DFT results

When the (20-21) surface of PdXe35 (space group P-6m2) is calculated with r2SCAN+rVV10 (remark: perhaps lowered by a distortion), the surface energy per unit area is 0.03 J m⁻². When a (131) slab of Sm3Si2B12 (space group Cmmm) is calculated with r2SCAN, the surface energy per unit area is 1.61 J m⁻². We ran r2SCAN+rVV10 on LiCaMgAl2SbTe4 (space group P1) and found that its E_form is -0.83 eV atom⁻¹. We ran RPBE on Cu15Sb4BTe20 (space group I-4) (slab: large) and found that its ΔE_ads(H2O) at the RPBE level is -0.07 eV. When BaGeSi5N8 (space group Cm) is calculated with HSE06, the volume is 12.2 Å³ per atom. We ran r2SCAN on Os4GeSi3 (space group R3) and found that its E_form is -0.24 eV atom⁻¹. When Sc2Ti2O7 (space group Fd-3m) is calculated with HSE06, the calculated minimum vertical gap between the valence and conduction bands is 4.00 eV. When a (001) slab of Na6MgCd8Al8P16 (space group P1) is calculated with r2SCAN, the surface energy per unit area is 0.68 J m⁻². When Co2Ni7 (space group P-31m) is calculated with r2SCAN, the average energy of a set of vacancies is 1.58 eV. We ran HSE06 on Sr5(AsO4)3Cl apatite and found that its calculated minimum vertical gap between the valence and conduction bands is 6.05 eV. When ScZr2Co4Ge2Si2 (space group Immm) is calculated with r2SCAN, the D_calc is 6.91 g/cm3, the signed distance to the hull of all other phases (positive above) is 11 meV atom⁻¹, the cohesion energy is 5.38 eV atom⁻¹ and the electronic density of states at the Fermi level N(EF) is 0.57 per eV per atom. When V_Mg (q = 0) in Mg2Pd6B (space group P-62m) (Mg-rich limit) is calculated with r2SCAN, the formation energy E_f is 2.18 eV. We ran r2SCAN on C14 Laves phase Mg2Cu3Si and found that its volume is 14.0 Å³ per atom. We ran r2SCAN+rVV10 on AlSb and found that its shear modulus G is 32 GPa and its Young's modulus E is 81 GPa. Measurements on AlSb (F-43m) find a shear modulus of 31.9 GPa and a Young's modulus of 83 GPa (polycrystal, 298 K). We ran the study of a defect (r2SCAN, along one configuration coordinate) on As_Se in KTlSe2 (space group I4/mcm) and found that its room-temperature linewidth of the acceptor emission band is 0.30 eV and its defect Huang-Rhys factor S is 26.3. We ran r2SCAN on Ca3Y3ScMg22 (space group R3m) and found that its bulk modulus is 38 GPa. We ran r2SCAN on a (201) slab of MgHfZr4N6 (space group C2/m) and found that its surface energy per unit area is 1.87 J m⁻². When a (10-10) slab of Sc2Fe3Al (space group P63/mmc) is calculated with r2SCAN, the work function is 3.61 eV. When Zn2SiO4 (space group R-3) is calculated with r2SCAN+rVV10, the E_form is -2.29 eV atom⁻¹. In the lab, it shows a formation enthalpy of -1636.7 kJ/mol (298 K). We ran r2SCAN on Y3ZrN4 (space group Pm-3m) and found that its shear modulus G is 143 GPa and its Young's modulus E is 345 GPa. When a (111) slab of SrTi2O5 (space group Pbam) is calculated with r2SCAN, the ionization energy is 5.72 eV. We ran r2SCAN+rVV10 on the (10-1) surface of CsAgZrTe2S (space group P21/m) and found that its surface energy per unit area is 0.39 J m⁻². When Rb2Ba22Si8O39 (space group P4/m) is calculated with r2SCAN, the E_form is -3.08 eV atom⁻¹. We ran r2SCAN+U on a (110) slab of CuAl2O4 (space group I41/amd) and found that its ionization energy is 6.27 eV.